Crystal  Symmetry  System  Theory  Remark  Result  expt.
CrNiK₂F₇  No. 74  -  r²SCAN  -  net magnetization 0.46 Bohr magnetons per atom  -
SnCuAg₂  No. 156  -  r²SCAN  -  mean Fermi speed 9.761 10⁵ m/s  -
SnGe  P63mc  -  r2SCAN+SOC  -  formation energy from the elements 0.05 eV atom⁻¹  -
AuLi₂Sb  No. 216  -  PBEsol  -  atomic volume 17.3 Å3/atom  volume 16.71 Å³/atom (diffraction)
Ca₃AsSb  No. 221  +1.2% uniaxial strain along [110]  PBE+D3(BJ)  -  calculated min. direct gap 0.448 eV  -
BiLi₄Ag₂Sb  No. 129  -1% uniaxial strain along [100]  PBEsol  -  calculated bandgap 0.00 eV  -
Mg  No. 229  -  PBE  -  atomic volume 22.8 Å3/atom  Mg (P63/mmc): volume 23.79 Å³/atom (diffraction)
AlInMgO₄  No. 74  -1.5% biaxial strain in the (001) plane  PBE+D3(BJ)  -  calculated min. direct gap 2.805 eV  -
ZrNBr  -  2D form, +2% biaxial strain in its plane  HSE06  -  calculated bandgap 2.66 eV  -
Mg₄GeSnO₈  No. 10  -  MACE-MPA-0+D3(BJ) (machine-learned potential)  -  lowest zone-centre optic mode frequency (negative when imaginary) 121.7 cm⁻¹  -
TiSiO₄  No. 164  at 8 GPa  r²SCAN  -  electron effective mass m* 1.27 m_e  -
orthorhombic NaOH  -  +3.6% shear strain between [100] and [010]  PET-OMAD-S+D3(BJ) (machine-learned potential)  -  total energy per atom referenced to zero strain -1.485 meV atom⁻¹; tangential stress -0.515 GPa  -
AlBP₂  No. 156  -  HSE06@PBE  -  calculated bandgap 1.09 eV  -
BiCs₃  No. 225  -  AM05  -  calculated min. direct gap 0.654 eV  -
ordered Sn₀.₅Ge₀.₅O₂  No. 65  +1.6% uniaxial strain along [100], other dimensions held  rigid-ion Morse (force field)  -  total energy per atom referenced to zero strain 3.880 meV atom⁻¹; uniaxial stress (tension positive) 7.141 GPa  -
Zn₂PH  No. 187  at 6 GPa  SCAN  doubtful: the average over energy may be far from the value at the Fermi level itself, and can even change the other way  DOS within ~0.2 eV of E_F 0.040 states/eV per atom  -